Calculated properties

1. Sr$_{2}$BiScO$_{6}$ in P2$_{1}$/c, No. 14: DD-RSH-CAM with spin-orbit coupling theoretical bandgap 5.01 eV
2. SrAl$_{3}$Si in P4/nmm, No. 129: r2SCAN theoretical bandgap 0.00 eV
3. CsRbTe in F$\bar{4}$3m, No. 216: HSE06 theoretical bandgap 2.63 eV
4. RbSc2Hf2N5 in R-3m: r2SCAN theoretical bandgap 1.28 eV
5. Mg2WMoN4 in Pm: HSE06 theoretical bandgap 0.00 eV
6. Cs2ZnTe2 in C2/m: HSE06 theoretical bandgap 2.67 eV
7. Mo$_{20}$FeSi$_{42}$ in P2, No. 3: HSE06 theoretical bandgap 0.52 eV
8. Zr$_{15}$GeO$_{32}$ in I$\bar{4}$2m, No. 121: HSE06 theoretical bandgap 5.72 eV
9. ScInAl2O6 in Pmc21: DD-RSH-CAM with spin-orbit coupling theoretical bandgap 6.57 eV
10. LiCaAlP2 in P2/m: HSE06 theoretical bandgap 1.45 eV
11. SiAs in P6$_{3}$/mmc, No. 194: HSE06 theoretical bandgap 1.28 eV [experiment: SiAs (C2/m): band gap 1.45 eV (powder, diffuse reflectance)]
12. W$_{24}$N$_{47}$Cl in P1, No. 1: r2SCAN theoretical bandgap 0.49 eV